When rock salt zirconium monocarbide (Fm-3m, cubic) (+2% uniaxial strain along [111]) is calculated with SG4 (remark: without LO-TO splitting), the highest phonon wavenumber at q = 0 (without LO–TO splitting) is 450 cm^-1. Experiment gives unstrained ZrC (Fm-3m) a zone-centre TO phonon of 13 THz (zone-centre optical mode, TO and LO not distinguished).

We ran hybrid DFT (HSE06) on LaGd2In (P4/mmm, tetragonal) (remark: not the ground state) and found that its density of states N(E) averaged over approximately E_F ± 0.2 eV is 0.646 states/eV per atom, its spin polarisation near the Fermi level is -2.06 % and its maximum local spin moment is 7.276 Bohr magnetons.

We ran r2SCAN+D3(BJ) on Zr3S2SeTe3 (Cm) (at 6 GPa) (remark: without LO-TO splitting) and found that its highest phonon wavenumber at q = 0 (without LO–TO splitting) is 330 cm^-1.

We ran hybrid DFT (HSE06) on ZrTaGe2Si2 (C2/m, monoclinic) (remark: doubtful: it includes the strain energy of another functional's geometry) and found that its heat of formation is -0.29 eV atom⁻¹.

When Ca3FeCu2O6 (C2/m) is calculated with DFT (PBEsol), the B_0 is 131 GPa.

We ran PET-OMAD-S+D3(BJ) (machine-learned potential) on MgIn4As4Se (R3m, rhombohedral) and found that its minimum optical phonon frequency ω_min at the Γ point (imaginary modes negative) is 26.05 cm^-1.

We ran WC on Ga2AlN2As (P3m1) (on the lattice of Ga2AlN2P) and found that its density of states N(E) averaged over approximately E_F ± 0.4 eV is 0.123 states/eV per atom.

When TaNb2Pd3 (P4/mmm, tetragonal) is calculated with DFT (PBEsol), the average volume per atom is 15.8 Å^3/atom.

When MgCd2F6 (P-31m) is calculated with PBEsol+U, the harmonic mean of the directional hole effective masses is 1.830 m₀.

We ran HISS on Co3Si (Pm-3m) (-0.75% biaxial strain in the (111) plane) and found that its density of states N(E) averaged over approximately E_F ± 0.2 eV is 0.147 states/eV per atom, its spin polarisation near the Fermi level is 73.35 %, its maximum local spin moment is 1.718 Bohr magnetons, its strain energy is 1.594 meV/atom and its average in-plane normal stress (+ tensile, − compressive) is -3.030 GPa.

We ran DFT (r2SCAN) on RbCdSbCl6 (P312, trigonal) (remark: doubtful) and found that its effective mass of electrons is 1.24 m₀.

We ran PET-OMat-S (machine-learned potential) on ZrPtPb (F-43m) (remark: without LO-TO splitting) and found that its highest phonon wavenumber at q = 0 (without LO–TO splitting) is 167 cm^-1.

We ran PET-MAD-S 1.6 (machine-learned potential) on RbCs2K2F5 (C2/m) and found that its B_0 is 28 GPa.

When SrB2SiO6 (R-3, rhombohedral) is calculated with TASK, the effective mass of electrons is 2.00 m₀.

When CuGaC4N4 (P-43m) (+1.5% uniaxial strain along [111], other dimensions held) is calculated with DFT (r2SCAN) (remark: without LO-TO splitting), the highest phonon wavenumber at q = 0 (without LO–TO splitting) is 2273 cm^-1.

We ran hybrid DFT (HSE06) on CuCdAlSe3 (Cm, monoclinic) (on the lattice of CuCdAlS3) and found that its calculated minimum vertical band gap is 1.960 eV.

We ran DFT (r2SCAN) on Sr4ZrPb3O12 (P-1, triclinic) (-0.8% biaxial strain in the (010) plane) and found that its unit-cell parameter a is 5.804 Å, its b-axis lattice constant is 5.998 Å, its c is 8.251 Å, its density ρ is 7.258 g/cm³, its mean nearest-neighbour (NN) spacing is 2.202 Å and its minimum first-shell distance around Sr is 2.474 Å.

When CoGaSn (F-43m, cubic) is calculated with DFT-LDA, the density of states N(E) averaged over approximately E_F ± 0.2 eV is 0.638 states/eV per atom, the ⟨v_F⟩ is 6.249 10⁵ m/s, the Hill shear modulus is 48.87 GPa, the aggregate Young's modulus Y (VRH) is 130.6 GPa, the C11 is 199.3 GPa and the C12 is 100.2 GPa.

We ran DFT (r2SCAN) on Mg2Cd4ZnS7 (R3m, rhombohedral) and found that its heat of formation is -1.07 eV atom⁻¹.

When Sr2HfO4 (Pbam, orthorhombic) (-3% biaxial strain in the (001) plane) is calculated with vdW-DF3-opt1, the calculated band gap E_g is 3.41 eV.

When 1T-VSe2 (P-3m1) is calculated with DFT-LDA (remark: doubtful; without LO-TO splitting), the highest phonon wavenumber at q = 0 (without LO–TO splitting) is 365 cm^-1.

We ran r2SCAN+rVV10 on W2OF8 (C2/m, monoclinic) and found that its minimum optical phonon frequency ω_min at the Γ point (imaginary modes negative) is 28.81 cm^-1.

We ran LDA+SOC on YCo4Ga (F-43m) and found that its density of states N(E) averaged over approximately E_F ± 0.2 eV is 1.543 states/eV per atom, its maximum local spin moment is 1.037 Bohr magnetons and its max. abs. orbital moment on a single atom is 0.087 Bohr magnetons. Experimentally, YCo4Ga (alloy, P6/mmm) has an ordered moment of 0.9 μB (for Co, 293 K, neutron powder diffraction).

We ran hybrid DFT (HSE06) on Ta2NiAu (P4mm) (remark: doubtful: it includes the strain energy of another functional's geometry) and found that its heat of formation is -0.17 eV atom⁻¹.